Formula; Symmetry; Case; Theory; Atomic volume [Å3/atom]; expt.
La4Ni3O12; R-3; -; r2SCAN; 11.6; -
monoclinic yttrium orthoniobate; -; -; PBEsol; 12.1; volume = 12.36 Å³/atom (diffraction)
Pt4Si7; P-43m; -; r2SCAN; 16.8; -
Mg5Zn4O9; P-3m1; -; r2SCAN; 9.5; -
Cr2Ti2V2O9; P-3c1; -; HSE06; 10.0; -
Cd10P2O4S9F4; P-4; -; r²SCAN+rVV10; 20.5; -
KPd2As2; Pnma; -; r2SCAN; 21.4; -
Sc3TiC2; P-3m1; -; r2SCAN; 16.4; -
Mg3CdTe4; P-43m; -; r²SCAN+rVV10; 33.7; -
CdIn2GeP4; I-42m; -; r²SCAN+rVV10; 23.8; -
Pd29Tl7; Pmm2; -; r2SCAN; 16.2; -
NaGaAlF7; Cmcm; no spin; r²SCAN+rVV10; 10.1; -
Ir2Ge5; C2/c; -; r2SCAN; 16.9; -
ZrTe2O8; P2; -; r2SCAN; 12.9; -
Ac2Pd2Pb; P4/mbm; -; r2SCAN; 27.6; -
WPt10Au4; C2/m; -; r2SCAN; 15.8; -
ScMnFe5InSn5; Cmmm; -; r2SCAN; 17.4; -
AlGeSbO6; P4_2nm; -; r²SCAN+rVV10; 9.8; -
Nd3Sc2Ga3O12; Ia-3d; -; r2SCAN; 12.9; -
LiTi3O4; I4/mmm; -; r2SCAN; 9.2; -
NaGe30MoTe32; R3m; -; r²SCAN+rVV10; 27.0; -
Ca3Mg21Ti4O32; Cmmm; -; HSE06; 10.5; -
Sn4Se9; P-3m1; -; r²SCAN+rVV10; 26.0; -
Sr6Ta5O18; R-3; -; r2SCAN; 13.3; -
RbAgGaAlS4; C2/c; -; r²SCANh; 24.1; -
L12 ScPt3; Pm-3m; -; r2SCAN; 15.7; volume = 15.45 Å³/atom (diffraction)
PtAlF7; P21/c; -; r²SCAN+rVV10; 11.4; -
dinickel germanide (Ni2Ge); P-62m; -; r2SCAN; 11.7; -
Li2CaZrF8; I-4; -; HSEsol; 11.2; -
Ta2N3; P-4m2; -; r²SCAN-L; 10.3; -
ZrTi5N5; P1; -; r2SCAN; 10.8; -
Pt3Te; R-3; -; r²SCAN+D4; 20.3; -